MACE-MPA-0 (machine-learned potential) predicts that Cr1 K1 Te2 (R-3m) has a bulk modulus of 29 GPa.
MACE-MPA-0 (machine-learned potential) gives Co3 Ni1 Pd2 Sn8 (P1) a bulk modulus of 99 GPa.
r2SCAN+D3(BJ) gives Ga3 In1 S2 Te2 (Pm) a bulk modulus of 28 GPa.
SOGGA predicts that N3 Si1 Ti4 (P63/mmc) has a bulk modulus of 239 GPa.
MACE-MPA-0 (machine-learned potential) predicts that Ge1 Hf1 O4 (I41/amd) has a bulk modulus of 199 GPa. When Ge1 Hf1 O4 (I41/a) is measured, the bulk modulus is 242 GPa (high-pressure angle-dispersive powder X-ray diffraction).
PET-OMAD-S+D3(BJ) (machine-learned potential) gives Hf3Zr2S5Se5 (Cm) a bulk modulus of 45 GPa.
DFT-r2SCAN gives W5MoNi2 (P-4m2) a bulk modulus of 291 GPa.
DFT-PBEsol predicts that Cu1 La4 Mg1 (P4/mmm) has a bulk modulus of 30 GPa.